{"formula": "rhombohedral MgCdIn4Se8", "sg": "R3m", "xc": "hybrid DFT (HSE06)", "calculated band-gap energy [eV]": 0.52}
{"formula": "Li3PSe4", "sg": "Pmn21", "case": "-2.4% biaxial strain in the (010) plane, other dimensions held", "xc": "hybrid DFT (HSE06)", "calculated band-gap energy [eV]": 2.93}
{"formula": "trigonal yttrium titanium tantalate", "sg": "P-31c", "xc": "SOGGA11", "Debye temperature Θ_D from the average sound velocity [K]": 467.4}
{"formula": "tetragonal Co4PtAl5", "sg": "P4/mmm", "case": "under biaxial strain of +1.6% in the (001) plane", "xc": "SevenNet-l3i5 (machine-learned potential)", "V/N [Å3/atom]": 12.3}
{"formula": "tetragonal Y3Ta2N5O2", "sg": "I4/mmm", "case": "at 15 gigapascals", "xc": "hybrid DFT (HSE06)", "calculated band-gap energy [eV]": 1.28}
{"formula": "cubic ZrRuCoGa", "sg": "F-43m", "xc": "PET-OMat-S (machine-learned potential)", "E_form [eV per atom]": -0.50}
{"formula": "hexagonal ScB2N3", "sg": "P-6m2", "xc": "r²SCAN+rVV10", "mean density of states in a window of roughly ±0.4 eV centred on E_F [states/eV per atom]": 0.395}
{"formula": "MoFe5", "sg": "P-62m", "xc": "MACE-MPA-0 (machine-learned potential)", "single-crystal elastic constant C44 [GPa]": 24.68, "Voigt-Reuss-Hill Poisson ratio ν_VRH": 0.415}
{"formula": "MoPd7", "sg": "I4/mmm", "case": "-1.5% biaxial strain in the (100) plane", "xc": "DFT (r2SCAN)", "V/N [Å3/atom]": 14.7}
{"formula": "orthorhombic CsRbMnF5", "sg": "Pmmm", "xc": "DFT (r2SCAN)", "maximum site-projected spin moment [μB]": 3.729}
{"formula": "monoclinic WGaP", "sg": "C2", "case": "under biaxial strain of +3% in the (001) plane", "xc": "optB88-vdW", "calculated band-gap energy [eV]": 0.00}
{"formula": "rhombohedral Cd5Hg2Se7", "sg": "R3m", "xc": "TM", "remark": "doubtful: it includes the strain energy of another functional's geometry", "E_form [eV per atom]": -0.40}
{"formula": "hexagonal Pt2In", "sg": "P63/mmc", "xc": "hybrid DFT (HSE06)", "E_form [eV per atom]": -0.53}
{"formula": "tetragonal MgZn4STe4", "sg": "I-4m2", "case": "under uniaxial strain of +3% in the [110] direction", "xc": "DFT (PBEsol)", "m_e* [m_e]": 0.11}
{"formula": "ZrTa3Pt2Ge4", "sg": "P1", "case": "P1 order with 44% unlike pairs", "xc": "DFT (r2SCAN)", "D_calc [g/cm3]": 12.97, "⟨d_NN⟩ [Å]": 2.542, "lattice parameter along the a axis [Å]": 5.554, "b [Å]": 7.528, "c [Å]": 8.773}
{"formula": "tetragonal SFMO", "sg": "P4/mmm", "case": "P4/mmm chemical order, 67% hetero-pairs", "xc": "DFT (r2SCAN)", "remark": "doubtful", "calculated band-gap energy [eV]": 0.00, "experimental value": "Sr2FeMoO6 (double perovskite, P4/mmm): band gap = 0 eV (metallic, no gap)"}
{"formula": "trigonal Ge2Zn2SeTe3", "sg": "P3m1", "case": "in the unit cell of Sn2Zn2SeTe3", "xc": "DFT (LDA)", "remark": "doubtful: the gap is so narrow that the bands may be crossed or inverted", "calculated band-gap energy [eV]": 0.07}
{"formula": "trigonal calcium nitride", "sg": "P-3m1", "xc": "hybrid DFT (HSE06)", "E_form [eV per atom]": -0.65, "experimental value": "Ca3N2 (Ia-3): formation enthalpy = -436 kJ/mol (298 K)"}
{"formula": "In2GaS", "sg": "Cmcm", "case": "-3% biaxial strain in the (010) plane", "xc": "r²SCAN+SOC", "mean density of states in a window of roughly ±0.2 eV centred on E_F [states/eV per atom]": 0.314}
{"formula": "monoclinic C5H11NO2", "sg": "P21/c", "case": "at 6 gigapascals", "xc": "rVV10", "V/N [Å3/atom]": 6.6, "experimental value": "C5H11NO2 (P21/c) at ambient pressure: volume = 8.79 Å³/atom (100 K, diffraction)"}
{"formula": "NaBaCdBi", "sg": "P4/nmm", "xc": "DFT (r2SCAN)", "mean density of states in a window of roughly ±0.2 eV centred on E_F [states/eV per atom]": 0.330}
{"formula": "orthorhombic CsRb3Mn2Sb4", "sg": "Amm2", "xc": "TASK", "DOS spin polarization near E_F [%]": 63.40, "maximum site-projected spin moment [μB]": 4.060}
{"formula": "ZrTiO4", "sg": "P21", "xc": "DFT (r2SCAN)", "calculated E_g^dir [eV]": 3.117, "experimental value": "ZrTiO4 (alloy, Pbcn): band gap = 3.65 eV (diffuse reflectance at room temperature)"}
{"formula": "rhombohedral FeCo4Ni2", "sg": "R3m", "xc": "SevenNet-0 (machine-learned potential)", "remark": "without LO-TO splitting", "highest Γ-point phonon frequency [cm-1]": 326}
{"formula": "monoclinic C2N4O4Te3", "sg": "C2/c", "xc": "DFT (r2SCAN)", "calculated E_g^dir [eV]": 0.894}
{"formula": "MgMnFe2N", "sg": "P4/mmm", "xc": "LDA+SOC", "calculated band-gap energy [eV]": 0.00}
{"formula": "cubic aluminum nitride", "sg": "F-43m", "case": "strained +3% in shear between [110] and [001]", "xc": "HSE06+BSE", "index of refraction at 589 nm (excitons included)": 2.272, "experimental value": "unstrained AlN (wurtzite, P63mc): refractive index = 2.25 (at 400 nm)"}
{"formula": "rhombohedral SrGeH6", "sg": "R-3m", "xc": "SOGGA", "calculated E_g^dir [eV]": 1.689}
{"formula": "trigonal In2B4PSb5", "sg": "P3m1", "xc": "PET-MAD-S 1.6 (machine-learned potential)", "remark": "without LO-TO splitting", "highest Γ-point phonon frequency [cm-1]": 636}
{"formula": "tetragonal NaCu2VS4", "sg": "P-42m", "xc": "vdW-DF3-opt1", "hole eff. mass (directional harmonic avg.) [m_e]": 0.793}
{"formula": "hexagonal Sc3Sn3Si2", "sg": "P-62m", "case": "strained +5.4% in shear between [1-100] and [11-20]", "xc": "DFT (PBEsol)", "mean density of states in a window of roughly ±0.2 eV centred on E_F [states/eV per atom]": 0.484, "energy relative to the unstrained structure [meV/atom]": 0.551, "shear stress σ_s [GPa]": 0.723}
{"formula": "rhombohedral Cu2NiSn", "sg": "R3m", "case": "at 2.5 gigapascals", "xc": "DFT (PBEsol)", "lattice parameter along the a axis [Å]": 4.202, "c [Å]": 20.61, "D_calc [g/cm3]": 9.626, "⟨d_NN⟩ [Å]": 2.539}